Simulation summary

formula	space group	case	method	remark	result	measured
orthorhombic titanium palladium aluminum arsenide TiPdAlAs	No. 31	uniaxial strain ε = +1.6% along [010]	GGA-PBE	-	density of states N(E) averaged over approximately E_F ± 0.2 eV 0.647 states/eV per atom; energy relative to the unstrained structure 1.350 meV atom⁻¹; tension-positive uniaxial stress 1.636 GPa	-
tetragonal AsO2	No. 136	-	GGA-PBEsol	-	density of states N(E) averaged over approximately E_F ± 0.2 eV 0.323 states/eV per atom	-
rhombohedral ReSSe	No. 160	keeping the WSSe lattice	vdW-DF-cx	-	density of states N(E) averaged over approximately E_F ± 0.2 eV 0.892 states/eV per atom; avg. Fermi velocity v_F 2.699 10⁵ m/s	-
tetragonal AuIn intermetallic	No. 123	relaxed from Cmmm	r2SCAN+rVV10	doubtful	density of states N(E) averaged over approximately E_F ± 0.2 eV 0.250 states/eV per atom; avg. Fermi velocity v_F 13.04 10⁵ m/s	-
AgCu2Sn	P-6m2	-	GGA-PBEsol	-	density of states N(E) averaged over approximately E_F ± 0.2 eV 0.409 states/eV per atom; avg. Fermi velocity v_F 9.533 10⁵ m/s	-
tetragonal bismuth lead tin oxide Bi2PbSnO6	No. 123	-	GGA-PBEsol	doubtful	density of states N(E) averaged over approximately E_F ± 0.2 eV 0.305 states/eV per atom	-
orthorhombic vanadium tin sulfide VSnS4	No. 65	-	SCAN	-	density of states N(E) averaged over approximately E_F ± 0.2 eV 0.273 states/eV per atom; electron spin polarization in an energy window around E_F 69.71 %; highest spin magnetic moment among all atomic sites 1.339 μB	-
cubic perovskite BaPbO3	-	-	GGA-PBE	doubtful	density of states N(E) averaged over approximately E_F ± 0.2 eV 0.145 states/eV per atom	-
monoclinic HfNiGeSi	No. 6	-	GGA-PBE	-	density of states N(E) averaged over approximately E_F ± 0.2 eV 0.521 states/eV per atom	-
hexagonal LaZn5 intermetallic	No. 191	-	r²SCAN	-	density of states N(E) averaged over approximately E_F ± 0.2 eV 0.359 states/eV per atom	-
cubic Heusler Ni2MnGa	-	-	GGA-PBEsol	-	density of states N(E) averaged over approximately E_F ± 0.2 eV 0.672 states/eV per atom; avg. Fermi velocity v_F 4.261 10⁵ m/s; electron spin polarization in an energy window around E_F -32.25 %; highest spin magnetic moment among all atomic sites 3.297 μB	ordered moment 3.05 μB (for Mn, 220 K, powder neutron diffraction)
B2 NiAl	-	-	WC+SOC	-	density of states N(E) averaged over approximately E_F ± 0.2 eV 0.403 states/eV per atom	-
L12 LaSn3	-	uniaxial ε_[001] = +2.25%, ε_⊥ = 0	r²SCAN	doubtful	density of states N(E) averaged over approximately E_F ± 0.2 eV 0.578 states/eV per atom; avg. Fermi velocity v_F 6.336 10⁵ m/s	-
trigonal vanadium molybdenum nitride VMoN2	No. 156	-	GGA-PBEsol	-	density of states N(E) averaged over approximately E_F ± 0.2 eV 0.407 states/eV per atom	-
monoclinic Fe2PtPdNi2 intermetallic	No. 10	[001]–[010] shear strain: +1.5%	GGA-PBE	-	density of states N(E) averaged over approximately E_F ± 0.2 eV 0.865 states/eV per atom; electron spin polarization in an energy window around E_F -57.90 %; highest spin magnetic moment among all atomic sites 2.901 μB; energy relative to the unstrained structure 0.565 meV atom⁻¹; stress in shear 0.933 GPa	-
KTi2CP	P4mm	-	GGA-PBE	-	density of states N(E) averaged over approximately E_F ± 0.2 eV 0.307 states/eV per atom	-
TiReGe	P-62m	-	WC	-	density of states N(E) averaged over approximately E_F ± 0.2 eV 0.237 states/eV per atom	-
hexagonal beryllium hafnium aluminum antimonide Be2Hf2AlSb	No. 187	+1.6% equibiaxial strain in (0001), other strain components zero	rVV10	-	density of states N(E) averaged over approximately E_F ± 0.2 eV 0.179 states/eV per atom	-
rhombohedral titanium vanadium tantalum carbide Ti2VTa2C5	No. 166	-1.5% equibiaxial strain in (0001)	GGA-PBE	doubtful: the k-mesh, or the interpolation on it, may be too coarse	density of states N(E) averaged over approximately E_F ± 0.2 eV 0.323 states/eV per atom	-
tetragonal CuGeSeTe	No. 123	-	LDA	-	density of states N(E) averaged over approximately E_F ± 0.2 eV 0.482 states/eV per atom; avg. Fermi velocity v_F 6.073 10⁵ m/s	-
hexagonal barium silicide BaSi2	No. 191	-	GGA-PBE	-	density of states N(E) averaged over approximately E_F ± 0.2 eV 0.611 states/eV per atom; avg. Fermi velocity v_F 5.591 10⁵ m/s	-
NaZrS2	R3m	-	GGA-PBE	-	density of states N(E) averaged over approximately E_F ± 0.2 eV 0.415 states/eV per atom; avg. Fermi velocity v_F 4.800 10⁵ m/s; G_VRH 30.64 GPa; Hill-averaged Young's modulus 78.45 GPa; C11 117.5 GPa; C12 36.84 GPa	-
tantalum tin telluride TaSnTe4	-	2D sheet	GGA-PBE	doubtful	density of states N(E) averaged over approximately E_F ± 0.2 eV 0.383 states/eV per atom	-
rock-salt CrN	No. 225	-	GGA-PBE	not the ground state	density of states N(E) averaged over approximately E_F ± 0.2 eV 1.223 states/eV per atom; avg. Fermi velocity v_F 2.318 10⁵ m/s; electron spin polarization in an energy window around E_F 63.33 %; highest spin magnetic moment among all atomic sites 1.960 μB	ordered moment 2.4 μB (for Cr, in the orthorhombic phase below the Néel point, by neutron diffraction)